Computed values

ordered InTe0.5Se0.25S0.25 (Pm, No. 6), ultrathin sheet, 1-layer by HSE06@PBE => calculated band gap 2.14 eV
barium molybdenum sulfide (BaMoS4) (I4_1/a, No. 88) by PBEsol => atomic volume 27.3 A^3/atom
AlB3N4 (P3m1, No. 156), (11-20) surface, 6.8 Å slab by HSE06 => calculated Eg (direct) 3.434 eV
L12 Fe3Ni by LDA => near-Fermi-level density of states (DOS, window half-width ≈ 0.4 eV) 1.618 states/eV per atom, spin polarization around the Fermi energy 19.16 %, largest single-site spin moment (m_max) 1.663 Bohr magnetons
hcp Rh (P63/mmc), (10-11) surface, 6.2 Å film by SevenNet-0 (machine-learned potential) => surface energy per unit area 1.79 J/m2
hexagonal CrSi2, (0001) surface, 10.5 Å slab by HSE06 => calculated band gap 0.46 eV; vs expt.: bulk CrSi2 (P6222): band gap = 0.35 eV
HfSiC2 (R3m, No. 160), C_i⁰ defect, +2.25% biaxial strain in the (0001) plane of the ordered structure, 28-atom supercell by MS2 => calculated HOMO-LUMO gap 0.308 eV
Sn2GeSe6 (P-31m, No. 162), ultrathin sheet, 1-layer by PBEsol+D3 => direction-averaged hole mass mh (harmonic mean) 0.319 m₀
intermetallic Mg3Sc (Pm-3m, No. 221), (111) surface, 10.3 Å slab by PBE => work function 3.09 eV
ordered InSb0.25P0.75 (P-43m, No. 215) by PET-OMAD-S (machine-learned potential) => shear modulus (VRH average) 27.67 GPa, Hill Young's modulus EH 71.39 GPa, highest zone-center phonon frequency of the computed cell 296.8 cm-1, enthalpy of mixing ΔH_mix from the F-43m end members InP and InSb 36.98 meV atom⁻¹, Poisson's ratio (Hill) 0.290, Vickers hardness HV from an empirical formula 4.178 GPa
ordered Ta0.5Nb0.5Sb (Imm2, No. 44), (100) surface, 5.5 Å slab by PBEsol => average nearest-neighbor distance 2.790 Å, film thickness measured between the outermost atomic centers 4.792 Å, shortest nearest-neighbor distance 2.657 Å
Bi4PO4Cl (C2/m, No. 12) by vdW-DF-C09 (remark: doubtful: the gap is so narrow that the bands may be inverted) => direction-averaged hole mass mh (harmonic mean) 0.327 m₀
ordered SiSe0.5S1.5 (Cm, No. 8) by PET-OMAD-S+D3(BJ) (machine-learned potential) => E_f -0.65 eV atom⁻¹
strontium silver silicide (SrAg2Si2) (I4/mmm, No. 139), V_Si⁰ defect, 25-atom host supercell by RPBE+D3 => near-Fermi-level density of states (DOS, window half-width ≈ 0.4 eV) 0.352 states/eV per atom
corundum-type Lu2S3, (0001) surface, 6.0 Å slab by AM05 (remark: doubtful: it includes the strain energy of another functional's geometry) => surface energy per unit area 0.96 J/m2
Y2PCl3 (P4/mmm, No. 123), V_Y⁰ defect, 24 atoms per supercell, pure elements as reference by PBEsol => energy of formation 5.43 eV
SbAs3Ta4O16 (P2) by PBE => atomic volume 13.9 A^3/atom
Si (I4_1/amd, No. 141), F_i⁰ defect, 32-atom simulation cell, -0.8% equibiaxial strain parallel to (001) by PBEsol => calculated widest band gap in the vicinity of the Fermi level 0.290 eV, calculated HOMO-LUMO gap 0.000 eV; vs expt.: undoped Si (diamond, Fd-3m): band gap = 1.14 eV (298 K)
Ge7C (C2/m), neutral Ge vacancy (site 1 of 5), 32-atom cell, C-rich by r2SCAN+rVV10 (remark: doubtful: it includes the strain energy of another functional's geometry) => energy of formation 2.31 eV
2H-WSe2 (P63/mmc), neutral F interstitial, under +2.4% of biaxial strain in the (0001) plane, 24-atom cell by PBE+D3(BJ) => greatest distance moved by any host atom 0.996 Å
MgHgSeTe (R3m), (11-20) surface, 4.4 Å film by PBEsol => ionization potential 5.61 eV
ordered Mg0.5Zn0.5O, (11-20)-oriented film, approximately 8 Å thick, {110} in cubic notation by r2SCAN+rVV10 => ionization potential 4.85 eV
MgZnF4 (P-421m) by PBE (remark: without LO-TO splitting) => highest phonon wavenumber at q = 0 (without LO–TO splitting) 492 cm-1
Al4BAs5 (Imm2, No. 44) by PBEsol => average electron effective mass 0.31 m₀